Calculated properties

hcp Sc(0001) (space group P6_3/mmc, No. 194) (5.1 Å slab) was studied in PBEsol, where its work function equals 3.4 eV. Measurements on Sc (hcp, P63/mmc) find a work function of 3.5 eV.
Within PBE, La_{Sr} in cubic SrTiO3 (space group Pm-3m, No. 221) (1 in every 8 substituted) is found to have a lattice constant a of 3.940 Å, a mean distance from the doped site to its 12 nearest neighbours of 2.739 Å and a change in volume per atom of 0.166 %.
Pd(111) (6.7 Å slab) was studied in WC (remark: doubtful: it includes the strain energy of another functional's geometry), where its surface energy equals 1.7 J/m2. In the lab, Pd (fcc, Fm-3m) shows a mean surface energy of 2.1 J/m².
Within PBEsol, O_{S} in FeIn2S4 (space group I4_1/amd, No. 141) (1 in every 16 substituted) is found to have a lattice constant a of 7.354 Å, a lattice constant c of 10.39 Å, a mean distance from the doped site to its nearest neighbour of 1.989 Å and a change in volume per atom of -2.889 %.
NaSnN(11-20) (space group P6_3mc, No. 186) (8.3 Å slab) was studied in vdW-DF-C09 (remark: doubtful: it includes the strain energy of another functional's geometry), where its surface energy equals 1.1 J/m2.
Within WC, Hg_{Al} (site 3 of 3) in In2GaAl3N6 (space group Cm, No. 8) (16.7% Hg substitution) (remark: doubtful) is found to have a net spin moment of the cell of 0.065 μB and a largest spin moment on one atom of 0.021 μB.
SnSi4Ge3C2 (space group Imm2, No. 44) was studied in revPBE, where its density of states within about 0.4 eV of the Fermi level equals 0.148 states/eV per atom.
Within PBEsol, neutral H_{i} in TaTi3Si4 (space group Pmmm, No. 47) (32 atoms per supercell) is found to have a largest shift of a host atom of 0.334 Å.
Within PBE, AuCo2NiSn4 (space group P2/m, No. 10) is found to have a density of states within about 0.4 eV of the Fermi level of 0.547 states/eV per atom.
Within LDA, PtSeTe(11-20) (space group P3m1, No. 156) (3.9 Å slab) is found to have an ionization energy of 5.0 eV.
The (11-20) surface of PbHgS2 (space group R3m) (6.1 Å film) was studied in HSE06@PBE, where its calculated smallest direct gap equals 2.236 eV.
Hg_{In} (site 2 of 3) in ordered In0.6Al0.4As (space group R3m, No. 160) (1 in every 12 substituted) was studied in r²SCAN, where its lattice constant a equals 4.181 Å, its lattice constant c equals 51.75 Å, its mean distance from the doped site to its 4 nearest neighbours equals 2.611 Å and its change in volume per atom equals -0.201 %.
Sb_{As} in ordered InAs0.5P0.5 (space group P-4m2, No. 115) (1 in every 8 substituted) was studied in PBEsol+D3(BJ) (remark: doubtful: it includes the strain energy of another functional's geometry), where its substitution energy equals 0.5 eV.
Within PBE+D3(BJ), Ag4Te3 (space group R-3m, No. 166) (remark: doubtful: it includes the strain energy of another functional's geometry) is found to have an energy of formation of 0.0 eV/atom.
CdCr2S4 thiospinel was studied in PBE, where its bulk modulus equals 82 GPa.
Within PBE+D3(BJ), Sb_{S} (site 3 of 5) in Sn3S5Se (space group P3m1, No. 156) (20% Sb substitution) is found to have a lattice constant a of 3.683 Å, a lattice constant c of 18.34 Å, a mean distance from the doped site to its 3 nearest neighbours of 3.068 Å and a change in volume per atom of 4.016 %.
Within optB88-vdW, a sheet of Ge2SSe (space group P21/m) (1 layer) is found to have a calculated smallest direct gap of 1.453 eV. Experiment gives bulk Ge2SSe (alloy, Pnma) a smallest direct gap of 1.38 eV (polarised absorption and photoreflectance).
Within HSE06@PBE, fluorite-type SrF2(110) (8.0 Å slab) is found to have a calculated smallest direct gap of 7.564 eV.
Within revTPSS, ordered CdSe0.5S0.5(100) (space group Pmn2_1, No. 31) (8.6 Å slab) (remark: doubtful: it includes the strain energy of another functional's geometry) is found to have a surface energy of 0.3 J/m2.
CrWN2 (space group Pmm2) was studied in PET-OMat-S (machine-learned potential), where its volume equals 9 Å³/atom.
The (010) surface of Cu2SnS3 (space group Cc) (17.5 Å film) was studied in r²SCAN, where its surface energy equals 0.5 J/m2.
Within r²SCAN+rVV10, neutral S_{Se} in Pt3SeS5 (space group P3m1, No. 156) (36-atom supercell, referenced to the pure elements) (remark: doubtful: it includes the strain energy of another functional's geometry) is found to have a defect formation energy of -0.2 eV.
Within r²SCAN+D3(BJ)+SOC, neutral Vac_{N} (site 5 of 5) in YSc3AlN5 (space group R3m, No. 160) (30-atom supercell, referenced to the pure elements) (remark: doubtful: it includes the strain energy of another functional's geometry) is found to have a defect formation energy of 4.1 eV.
A free-standing 2D crystal of ZrSSe (space group P3m1, No. 156) (1-layer) was studied in PET-OMAD-S+D3(BJ) (machine-learned potential), where its cleavage energy equals 0.7 J/m2.
Within LAK, Sb_{Bi} in rhombohedral Bi (space group R-3m, No. 166) (3.12% Sb substitution) is found to have a density of states within about 0.4 eV of the Fermi level of 0.159 states/eV per atom.
Within optB88-vdW, Mg2YB6 (space group P2/m, No. 10) is found to have a density of states within about 0.4 eV of the Fermi level of 0.192 states/eV per atom.
Within PET-OMAD-S (machine-learned potential), neutral W_{Al} (site 2 of 5) in ordered W0.5Mo0.5Al5 (space group P312, No. 149) (36-atom supercell, referenced to the pure elements) is found to have a defect formation energy of 0.9 eV.
Within r²SCAN, Ta2O5(010) (space group Cmmm, No. 65) (19.5 Å slab) is found to have an ionization energy of 5.9 eV.
Within PBE+D3, neutral Cd_{Sn} (site 2 of 2) in MgCdSn2O6 (space group R3, No. 146) (40-atom supercell, referenced to the pure elements) (remark: doubtful: it includes the strain energy of another functional's geometry) is found to have a defect formation energy of 4.7 eV.
orthorhombic TiNiSi(010) (space group Pnma, No. 62) (5.5 Å slab) was studied in PW91, where its calculated band gap equals 0.0 eV.
Within PBE, LaSb2(110) (space group Cmce, No. 64) (6.7 Å slab) is found to have a mean distance to the nearest neighbour of 3.071 Å, a distance between the film's outermost nuclei of 6.244 Å and a shortest distance between two atoms of 2.877 Å.
Within PBEsol, neutral Zn_{Sn} in ZnSnO3 (space group R32, No. 155) (40 atoms per supercell) (remark: doubtful) is found to have a net spin moment of the cell of 2 μB.